First-principles data

GFN1-xTB (tight binding) gives Al2PAs (R3m) (+2.4% shear strain between [0001] and [1-100]) a strain energy per atom of 1.083 meV per atom and a tangential stress of 0.666 GPa.
LDA predicts that Y₃TlP₄ (Pm-3m) (remark: without LO-TO splitting) has a top zone-centre optical mode of 291 cm-1.
r²SCAN gives K₆ZnSe₄ (P6₃mc) (at 1 GPa) a me* of 0.33 m0.
SCAN gives ordered Ga₀.₅Al₀.₅Sb (R3m) (+1% biaxial strain in the (0001) plane) (remark: doubtful: the gap is so narrow that the bands may be crossed or inverted) a theoretical Eg (direct) of 0.091 eV.
PBEsol predicts that TaNbSe₅ (P2/m) has a theoretical VBM–CBM gap of 0.0 eV.
PBEsol predicts that LiIr (P-6m2) (+4.5% shear strain between [0001] and [11-20]) has an electronic DOS in a window of about ±0.2 eV centered on the Fermi energy of 0.636 states/eV per atom, a strain energy per atom of 2.262 meV per atom and a tangential stress of 1.204 GPa.
PBEsol gives HfFeB (P-62m) a lattice parameter along the a axis of 6.165 angstrom, a lattice constant c of 3.137 angstrom, a mass density of 11.83 g cm⁻³ and a mean nearest-neighbour (NN) spacing of 2.303 angstrom.
PBE predicts that ordered Mg₀.₅Zn₀.₅O (P3m1) (P3m1 order with 25% unlike pairs) has a volume per atom of 12 A^3/atom.
LDA gives MnAsTe3 (C2/m) (on the lattice of MnPTe3) a theoretical VBM–CBM gap of 0.0 eV.
PBEsol0 gives ordered PbS₀.₅Se₀.₅ (R-3m) a theoretical Eg (direct) of 1.216 eV. Experiment gives PbS0.5Se0.5 (alloy, Fm-3m) a band gap of 0.33 eV (300 K).
HSE06@PBE gives SbNbO₄ (Pna2₁) (+1% biaxial strain in the (001) plane, other dimensions held) a theoretical VBM–CBM gap of 4.1 eV. Experimentally, unstrained SbNbO4 (Pna21) has a band gap of 3.12 eV (powder).
PBE gives Ba₂Hf₂O₅S (I4/mmm) (-2.25% uniaxial strain along [110]) a lattice parameter along the a axis of 5.911 angstrom, a lattice constant c of 9.300 angstrom, a mass density of 7.604 g cm⁻³, a mean nearest-neighbour (NN) spacing of 2.309 angstrom, a minimum first-shell distance around O of 2.066 angstrom and a first-shell O bond distance (max.) of 2.136 angstrom.